Simulation summary

Formula  Symmetry  System  Theory  Result  measured
kesterite-type CZTSe  -  -  DFT-PBEsol  minimum optical phonon frequency ω_min at the Γ point (imaginary modes negative) 58.89 1/cm; lattice thermal conductivity (κ_xx + κ_yy + κ_zz)/3 at 300 K 7.506 W/mK; κ_lat ⊥ c at 300 K 7.519 W/mK; κ_L along the c axis at 300 K 7.482 W/mK; average κ_L at 300 K (isotopically pure) 7.612 W/mK  thermal conductivity = 3.75 W/(m K) (at slightly above 300 K, on a pressed powder), thermal conductivity = 3.2 W/(m K)
Ga5AlP4As2  P3m1, no. 156  [11-20] axis strained uniaxially by +2%  M06-SX  calculated band-gap energy 1.1 eV  -
MgGdCu2  Fm-3m, no. 225  -  DFT-HSE06  bulk modulus B 65 GPa  -
W4Ni3  P6/mmm, no. 191  -  vdW-DF3-opt1  N(E) within ~0.2 eV of E_F 1.138 states/eV per atom  -